[DFT-PBEsol] Co4RhHf in F-43m: volume = 12.4 Å³ per atom
[DFT-PBEsol] Ni3Sn4 in C2/m: volume = 17.5 Å³ per atom [experiment: volume 17.86 Å³/atom (diffraction)]
[rSCAN] Pt in P63/mmc (remark: doubtful: it includes the strain energy of another functional's geometry): energy relative to the fcc structure = 30.64 meV/atom
[rVV10] Sn6SiS6O2 in Imm2: volume = 25.8 Å³ per atom
[DFT-PBEsol] InGaBAs3 in Imm2: elastic Debye temperature = 327.2 K
[PBEsol+DMFT] MgScV2N in P4/mmm: theoretical band gap = 0.00 eV
[DFT-PBEsol] AgMgBa in P4/nmm: lowest optical phonon at the zone centre (negative if imaginary) = 53.41 cm⁻¹, resistivity from phonons at 300 K (in the basal plane) = 27.23 μΩ cm, resistivity from phonons at 300 K (along c) = 94.15 μΩ cm, electron-phonon coupling constant λ = 0.578, electrons' mean free path at 300 K = 5.174 nm
[DFT (r2SCAN)] Mg2In3GaO8 in R-3m: hole mass (harmonic mean over directions) = 1.366 m_e
[hybrid DFT (HSE06)] TiMn2CdO6 in R3 (remark: without LO-TO splitting): top optical phonon = 675 cm⁻¹
[PET-MAD-S 1.6+D3(BJ) (machine-learned potential)] ordered Sr0.75Ca0.25Se2 in P2, +2.4% axial strain in the [001] direction: energy relative to the unstrained cell = 1.220 meV/atom, uniaxial stress, positive in tension = 0.579 GPa
[DFT-PBEsol] Ga3AlSb2As2 in Pm: shear modulus (Hill average) = 34.33 GPa, Young's modulus (Hill average) = 86.43 GPa, highest zone-centre vibration of the computed cell = 334.5 cm⁻¹, energy of mixing from Ga3AlAs4 and Ga3AlSb4 in the Pm structure = 19.27 meV/atom, Poisson's ratio (Hill average) = 0.259, Vickers hardness (empirical estimate) = 5.184 GPa
[DFT-PBEsol] AlMoNbW in P4mm: bulk modulus = 210 GPa
[LAK] SnNiZr in P6_3mc: energy of formation = -0.52 eV per atom
[N12] Ga2Ni2ScCa in P-3m1: density of states within about 0.2 eV of the Fermi level = 0.754 states/eV per atom
[DFT-PBEsol] FrCsAt2 in P4/mmm, -1.6% biaxial strain in the (001) plane: energy relative to the unstrained cell = 2.017 meV/atom, mean in-plane stress, positive in tension = -0.410 GPa
[PET-OMat-S (machine-learned potential)] AgNaLa2Ba2S6 in Amm2: volume = 27.3 Å³ per atom